DFT results

RPBE+D3 predicts that a neutral vacancy on the Sr sublattice in EuGe2-type SrGe2 (27-atom simulation cell, Ge-rich chemical potentials) (remark: doubtful: it includes the strain energy of another functional's geometry) has a defect formation energy of 1.1 eV.

PBE gives a neutral vacancy on the Y sublattice in YGa2N3 (yttrium gallium nitride) in P3m1 (vs. pure elements, 24 atoms/cell) a defect formation energy of 4.5 eV.

PBE predicts that Li5NCl2 in P2/m has a formation energy per atom of -1.1 eV per atom.

r2SCAN predicts that a neutral vacancy on the O sublattice (site 3 of 3) in Ruddlesden–Popper Zr2Ba3O7 (24-atom simulation cell) has a mean outward NN displacement Δr around the defect of 0.098 Å and a largest host-atom relaxation distance of 0.098 Å.

PBEsol predicts that a sheet of CrOBr has a calculated bandgap of 0.5 eV.

r2SCAN+D4 predicts that a (110) slab of zincblende ZnS in F-43m (d_slab = 11.4 Å) has a valence band maximum below the vacuum level of 6.3 eV. Measurements on the (110) surface of ZnS (F-43m) find an ionisation energy of 7.5 eV ((110) face, photoemission).

r2SCAN predicts that a (010) slab of Co4HfZrSi4 (cobalt hafnium zirconium silicide) in C2/m (d_slab = 3.7 Å) has an avg. NN distance r_NN of 2.299 Å, a film thickness measured between the outermost atomic centers of 2.458 Å and a shortest interatomic distance d_min of 2.201 Å.

r2SCAN predicts that a Sn-on-Ge substitution in WSiGe in Cmmm (25% Sn substitution) has a DOS near E_F (about ±0.4 eV) of 0.156 states/eV per atom.

AM05 gives the (001) surface of CuTaS3 in Pnma (5.8 Å film) an electron affinity χ of 5.0 eV.

LDA gives a (110) slab of ZrSiO4 in I41/amd (d_slab = 4.6 Å) a surface energy γ of 1.5 J/m².

r2SCAN predicts that LiAg3O2 (lithium silver oxide) in R-3m has a Voigt–Reuss–Hill shear modulus of 5.05 GPa, a Hill Young's modulus E_H of 14.81 GPa, a C11 of 78.74 GPa, a C12 of 70.45 GPa, a C13 of 70.72 GPa and a C33 of 95.31 GPa.

PBE predicts that a (101) slab of PtS (platinum sulfide) in P42/mmc (d_slab = 18.3 Å) has a surface energy γ of 0.7 J/m².